Relaxed structures from a DFT study of C on Mg's site in MgF2 (P42/mnm)

They can include metastable forms and reference structures, such as a clean host or a free molecule. Learned potentials proposed many of the starting structures, and made any amorphous part.

A periodic cell (CF52Mg25, charge -1, atomic moments summing to 0.6 μB), relaxed in r2SCAN:
78
Lattice="9.2388 0 -3.0447 0 4.6194 -9.1341 4.6194 9.2388 0" pbc="T T T"
Mg 6.902 6.96 -10.612
F 10.158 8.377 -10.619
F 8.361 10.164 -10.635
F 10.175 12.967 -10.632
Mg 11.483 11.503 -10.524
F 8.175 5.63 -10.32
Mg 9.233 4.635 -9.121
Mg 4.581 4.654 -9.102
F 1.461 6.118 -9.126
F 5.904 6.106 -9.074
F 10.633 6.058 -9.093
F 3.24 7.889 -9.117
F 7.764 7.929 -9.077
Mg 4.636 9.243 -9.107
Mg 9.214 9.228 -9.099
F 10.6 10.623 -9.05
F 6.014 10.656 -9.116
F 7.873 12.439 -9.115
F 12.424 12.436 -9.062
F 5.525 3.738 -7.611
F 3.698 5.529 -7.553
F 8.314 5.557 -7.562
Mg 2.271 6.909 -7.619
Mg 6.916 6.936 -7.586
F 10.135 8.34 -7.575
F 5.523 8.354 -7.576
F 8.314 10.142 -7.591
F 3.714 10.199 -7.603
F 12.932 10.154 -7.63
Mg 6.949 11.554 -7.571
Mg 11.54 11.557 -7.543
F 1.009 3.599 -7.28
F 7.764 3.318 -6.073
Mg 4.63 4.618 -6.066
Mg 9.214 4.624 -6.08
F 6.022 6.021 -6.059
F 10.617 6.012 -6.128
F 7.845 7.847 -6.059
F 3.209 7.868 -6.106
Mg 4.625 9.252 -6.065
Mg 9.219 9.264 -6.062
F 10.532 10.714 -6.082
F 3.307 3.172 -6.028
F 6.082 10.567 -6.035
F 12.809 10.255 -4.869
F 10.163 3.765 -4.562
Mg 11.488 6.883 -4.649
Mg 2.314 6.952 -4.592
F 5.516 8.308 -4.581
Mg 2.309 2.329 -4.547
Mg 6.914 2.339 -4.543
F 0.899 3.715 -4.512
F 5.516 3.721 -4.529
F 3.711 5.542 -4.55
F 8.364 5.559 -4.547
Mg 6.929 6.938 -4.537
F 10.189 8.352 -4.544
F 8.332 10.142 -4.52
F 1.412 1.427 -3.061
F 6.087 5.939 -3.054
F 3.195 7.817 -3.071
F 7.941 7.786 -3.058
F 6.023 1.4 -3.016
F 3.219 3.245 -3.01
F 7.816 3.256 -3.012
Mg 4.616 4.638 -3.026
Mg 9.244 4.614 -3.026
F 10.673 6.067 -3.021
C 12.687 8.082 -3.02
F 13.552 8.95 -3.03
Mg 4.629 9.253 -3.019
Mg 9.238 9.252 -3.019
F 5.64 8.213 -1.817
F 3.716 0.912 -1.521
Mg 2.275 2.295 -1.496
F 5.511 3.736 -1.508
F 3.715 5.579 -1.491
Mg 6.958 6.928 -1.518
